Simulation summary

In the lab, RbAuCl4 (C2/c) shows a formation enthalpy of -614 kJ/mol (isoperibol solution calorimetry). When RbAuCl4 (C2/c) is calculated with RPBE, the ΔH_f is -0.97 eV atom⁻¹.
In the lab, V6O13 (C2/m) shows a = 11.922, b = 3.68, c = 10.138 Å (on the paper's own axes). When monoclinic vanadium oxide (V6O13) (C2/m) is calculated with RPBE (remark: it relaxed far from the starting structure), the length of lattice vector a is 11.862 angstrom, the cell length b is 3.654 angstrom, the unit-cell parameter c is 12.608 angstrom and the ∠(a, c) is 99.21 °.
Experimentally, NaV2O4 (C2/c) has a volume of 11.58 Å³/atom (293 K, diffraction). We ran optB86b-vdW on monoclinic sodium vanadium oxide (NaV2O4) (C2/c) and found that its atomic volume is 11.2 Å³ per atom.
As measured, V4O7 (P-1) has a formation enthalpy of -2.5097 eV/atom (298 K). We ran r2SCAN on Magnéli phase V4O7 and found that its ΔH_f is -2.67 eV atom⁻¹.
As measured, EuIrGe3 (I4mm) has a saturation moment per atom of 1.4 μB (single crystal, in a saturating field, high-field magnetization). We ran RPBE on tetragonal europium iridium germanide (EuIrGe3) (I4mm) (remark: in its own antiferromagnetic order) and found that its net magnetization is 0.00 μB per atom.
When Bi4Ge3O12 (I-43d) is measured, the band gap is 4.1 eV (eulytite, 298 K, approximate value). When cubic Bi4Ge3O12 (I-43d) (r2SCAN-optimized structure) is calculated with B3LYP, the computed direct gap E_g^dir is 5.38 eV.
In experiments on FeI2 (P-3m1), the formation enthalpy is -113 kJ/mol (298 K). When CdI2-type FeI2 is calculated with r²SCAN, corrected for spin-orbit coupling, the ΔH_f is -0.26 eV atom⁻¹.
As measured, BiOI (P4/nmm) has a band gap of 1.7 eV (matlockite, approximate value). We ran PBEsol-1/2 on matlockite-type BiOI (based on the r²SCAN-rVV10 crystal structure) and found that its computed electronic band gap is 3.22 eV.
In experiments on LaPO4 (P21/c), the formation enthalpy is -1994 kJ/mol (powder, 298 K, oxide melt solution calorimetry). We ran r2SCAN on monoclinic LaPO4 (P21/c) and found that its ΔH_f is -3.30 eV atom⁻¹.
In experiments on Sb2Te3 (R-3m), the longitudinal speed of sound is 2.95 km/s (polycrystal, 300 K, resonant ultrasound), the transverse speed of sound is 1.75 km/s (polycrystal, 300 K, resonant ultrasound) and the Debye temperature is 157 K. When rhombohedral Sb2Te3 (R-3m) is calculated with rVV10, the sound velocity, longitudinal is 3.19 km s⁻¹, the transverse sound velocity v_t is 1.83 km s⁻¹ and the T_Debye is 180 K.
In experiments on Ni2P (P-62m), the formation enthalpy is -44 kcal/mol (298 K). We ran MS2 on hexagonal Ni2P and found that its ΔH_f is -0.39 eV atom⁻¹.
In the lab, YAl3(BO3)4 (R32) shows a C11 of 404.7 GPa (295 K, ultrasonic pulse-echo), a C12 of 211.4 GPa (295 K, ultrasonic pulse-echo) and a C13 of 97.5 GPa (295 K, ultrasonic pulse-echo). When YAB (YAl3(BO3)4) (R32) is calculated with PBE+D3, the G_iso is 85.4 GPa, the E_iso is 223 GPa, the Poisson's ratio of a randomly oriented polycrystal is 0.308, the second-order elastic constant C11 is 395 GPa, the second-order elastic constant C12 is 200 GPa and the second-order elastic constant C13 is 94.0 GPa.